Task: estimate the GGA-PBEsol result for PdNi<sub>5</sub> (Cmmm).
Answer: density of states within about 0.2 eV of the Fermi level 1.628 states/eV per atom, spin polarisation near the Fermi level -80.73 %, shear modulus (Hill average) 98.69 GPa, Young's modulus (Hill average) 257.9 GPa, largest spin moment on one atom 0.710 μB and Poisson's ratio (Hill average) 0.307

Q: What does r²SCAN give for Zn2Sn2As3Sb (C2) (-1.6% biaxial strain in the (001) plane) (remark: without LO-TO splitting)?
A: The top optical phonon is 236 cm-1.

Q: What does MACE-MPA-0 (machine-learned potential) give for YGa<sub>2</sub>Ge<sub>2</sub> (P-3m1)?
A: The shear modulus (Hill average) is 21.97 GPa, the Young's modulus (Hill average) is 58.68 GPa, the elastic constant C11 is 81.09 GPa, the elastic constant C12 is 51.95 GPa, the elastic constant C13 is 42.04 GPa and the elastic constant C33 is 100.0 GPa.

Task: estimate the r²SCAN result for In3Al4P4As3 (R3m).
Answer: energy of formation -0.52 eV/atom

Q: What does GGA-PBEsol give for WNbSiN (Pmm2)?
A: The phonon-limited resistivity at 300 K is 27.4 μΩ cm.

Q: What does HSE give for ZrPtGe (P6<sub>3</sub>mc)?
A: The elastic constant C33 is 214.2 GPa, the elastic constant C44 is 77.92 GPa, the Poisson's ratio (Hill average) is 0.299, the longitudinal speed of sound in a polycrystal is 4.755 km/s, the transverse speed of sound in a polycrystal is 2.544 km/s and the elastic Debye temperature is 324.1 K.

Task: estimate the HSE result for NbRuSb half-Heusler (-2.4% biaxial strain in the (001) plane).
Answer: calculated smallest direct gap 2.174 eV

Q: What does AM05 give for Sc<sub>2</sub>Te<sub>3</sub> (scandium(III) telluride) (R-3c)?
A: The volume is 29.7 Å³/atom.
Experiment gives Sc2Te3 (Fddd) a volume of 29.41 Å³/atom (298 K, diffraction).

Q: What does MACE-MPA-0 (machine-learned potential) give for CdBe3S3Se (Pmm2) (-1.5% uniaxial strain along [100]) (remark: without LO-TO splitting)?
A: The top optical phonon is 578 cm-1.

Task: estimate the GGA-PBEsol result for BaNiAs<sub>2</sub> (Cmcm).
Answer: volume 20.8 Å³/atom

Task: estimate the HSE result for Sn<sub>4</sub>Si<sub>3</sub>C (P3m1) (+2.25% biaxial strain in the (0001) plane, other dimensions held).
Answer: calculated band gap 0.00 eV

Q: What does vdW-DF3-opt1 give for Ta<sub>4</sub>Ga<sub>2</sub>CN (P-3m1) (remark: doubtful: it includes the strain energy of another functional's geometry)?
A: The energy of formation is -0.65 eV/atom.